DFT results

Within r2SCAN meta-GGA, Ra2BaI3F3 [Pmmn] is found to have a formation energy from the elements of -3.2 eV atom⁻¹.
Th₃Pt₄ intermetallic [R3̄] was studied in r2SCAN meta-GGA, where its Fermi velocity v_F equals 3.34 10⁵ m/s.
Within GGA-PBE, Li₅AlB₂ (lithium aluminum boride) [P3m1] is found to have a formation energy from the elements of -0.1 eV atom⁻¹.
NaPb2BiTe4 [P2/m] was studied in r2SCAN meta-GGA, where its electronic dielectric constant equals 25.02.
TlCuS [P4/nmm] was studied in r2SCAN+rVV10, where its highest hole effective mass in any crystal direction equals 1.04 m_0, its separation ΔE between the top valence band and the next lower band at the hole band edge equals 0.63 eV, its closest approach in energy of the next band to the lowest conduction band in the vicinity of the CBM equals 0.48 eV, its minimum energy spacing between the highest and second-highest valence bands near the band edge equals 0.47 eV, its larger of the average electron and hole effective masses equals 0.59 m_0 and its electron–hole directional contrast equals 1.9.
Cs₅AcTe₈ (cesium actinium telluride) [I4̄] was studied in r2SCAN+rVV10, where its mass per unit volume equals 4.73 g/cm^3, its energy relative to competing phases equals 63 meV atom⁻¹ and its cohesive energy of the solid equals 3.09 eV atom⁻¹.
Within PBEsol, Reuss's bound at 300 K, barium silicide [R3̄m] is found to have a PBEsol Reuss bulk modulus K_R at 300 K of 50.1 GPa. When BaSi2 (Pnma) is measured, the bulk modulus is 27.94 GPa (powder, high-pressure X-ray diffraction).
Within r2SCAN meta-GGA, zinc orthosilicate [I4̄2m] is found to have a V/N of 12 A^3/atom. In the lab, Zn2SiO4 (R-3) shows a volume of 12.46 Å³/atom (diffraction).
Within r2SCAN meta-GGA, Li₂NiAl intermetallic [F4̄3m] is found to have a formation energy from the elements of -0.2 eV atom⁻¹.
dicalcium stannate [Pbam] (gap: HSE06, wavelength: 589, thickness: 500) was studied in r2SCAN with independent particles and HSE06's gap, at 589 nm, where its sub-direct-gap refractive index n(589 nm) equals 1.90 and its Δn at 589 nm (for hν < direct E_g) equals 0.035.
Within r2SCAN+rVV10, PrRh3B2 [P6/mmm] is found to have a V/N of 13 A^3/atom. Experimentally, PrRh3B2 (P6/mmm) has a volume of 13.37 Å³/atom (diffraction).
Within HSE06 hybrid DFT, Ba₂B₃S₆F [P6̄] is found to have a calculated electronic band gap of 3.8 eV.